compound; symmetry; case; theory; cell volume per atom [Å^3/atom]; expt.
AuAgIn2O4; P-6m2; at a pressure of 4 GPa; HISS; 14.1; -
TaNbNi; Fmmm; -; r²SCAN; 15.5; -
In2Ga2Sb3As; P3m1; -; HSE03; 30.6; -
Nb3MoS8; R3m; -1.5% biaxial strain parallel to (0001); HSE06+D3(BJ); 17.1; -
W2Si; P-3m1; -; LDA; 14.5; -
Na5LiO6; R32; -; MACE-MPA-0 (machine-learned potential); 13.2; -
Ta2NbAu6Ga3; Cmmm; -; MACE-MPA-0 (machine-learned potential); 17.2; -
Pd; Fm-3m; -; MACE-MPA-0 (machine-learned potential); 15.5; volume = 14.71 Å³/atom (diffraction)
PtGe; P4/nmm; -; optB88-vdW; 17.0; PtGe (Pnma): volume = 16.14 Å³/atom (diffraction)
LaAgMg4In; P4/mmm; -; GGA-PBEsol; 24.2; -
FeCd2Ag; P4/mmm; -; MACE-MPA-0 (machine-learned potential); 17.9; -
Cd3ZnS3Te; Pm; -; LDA; 25.0; -
In2PbBr6; R3; -; r2SCAN+D3(BJ); 36.1; -
α-PbBiVO5; -; -; PET-OMAD-S (machine-learned potential); 15.6; -
Ti4RuPd; P4/mmm; -; HISS; 15.3; -
Rh3Ag; Cmmm; -; r2SCAN+D3(BJ); 14.3; -
SrRuTeO6; P312; at 5 GPa; HSE; 13.4; -
Rb2AuBr; R-3m; -; GGA-PBEsol; 40.5; -
SnPbGe2Si2; P-1; -; GGA-PBEsol; 26.0; -
ZnSiAs2; R3m; +1% biaxial strain parallel to (11-20); GGA-PBEsol; 21.8; -
CsRbLi2Hg2Se4; Cmm2; -; r²SCAN; 30.0; -
NbPt; P4/mmm; -; r²SCAN; 16.1; -
CaGa2Se2Te2; C2; -; PET-OMAD-S (machine-learned potential); 28.7; -
In4N2PSb; P3m1; -; r2SCAN+D3(BJ)-ATM; 21.8; -